Computed values

| crystal | symmetry | case | method | remark | result | expt. |
|---|---|---|---|---|---|---|
| Li2NiZrO4 | C2/m | -2.4% uniaxial strain along [010] | PBE+U | - | magnetic moment 0.25 μB per atom | - |
| YAgOS | I-4m2 | at 6 GPa | PET-MAD-S 1.6 (machine-learned potential) | - | volume 16.9 Å³ per atom | - |
| SrSiS2F2 | No. 31 | - | rev-vdW-DF2 | - | volume 20.2 Å³ per atom | - |
| hexagonal-diamond Ge | No. 194 | - | GFN1-xTB (tight binding) | - | volume 24.3 Å³ per atom | Ge (Fd-3m): volume 22.64 Å³/atom (298 K, diffraction) |
| In4TeSe2S | No. 156 | - | r2SCAN+D3(BJ) | - | hole mass (harmonic mean over directions) 0.277 m_e | - |
| Al4ZrC4 | P-3m1 | at 12 GPa | r2SCAN | - | density of states within about 0.4 eV of the Fermi level 0.106 states/eV per atom | - |
| GaSb | - | - | PBEsol | - | volume 28.6 Å³ per atom | - |
| CuAu-ordered In0.5Ga0.5Sb | - | - | PBEsol | doubtful | elastic constant C44 30.99 GPa; Poisson's ratio (Hill average) 0.292; Vickers hardness (empirical estimate) 3.406 GPa; longitudinal speed of sound in a polycrystal 3.689 km/s; transverse speed of sound in a polycrystal 2.000 km/s; elastic Debye temperature 210.3 K | - |
| Hf2TiVN4 | P4mm | at 2 GPa | PBEsol | - | volume 10.2 Å³ per atom | - |
| YP | No. 194 | - | PET-MAD-S 1.6 (machine-learned potential) | - | volume 28.1 Å³ per atom | YP (Fm-3m): volume 22.69 Å³/atom (diffraction) |
| B1 VC | - | - | GFN1-xTB (tight binding) | - | volume 8.8 Å³ per atom | volume 9.14 Å³/atom (diffraction) |
| Sn3HfO8 | No. 21 | on the lattice of HfTi3O8 | mBJ | - | calculated smallest direct gap 5.831 eV | - |